compound  symmetry  experiment  method  remark  largest spin moment on one atom [μB]
KCrS2  R-3m  ordered moment = 3.04 μB (powder, for Cr, neutron diffraction)  PBE  -  2.952
Li3Fe3PtO8  R-3m, no. 166  -  HSE06  not the ground state  4.199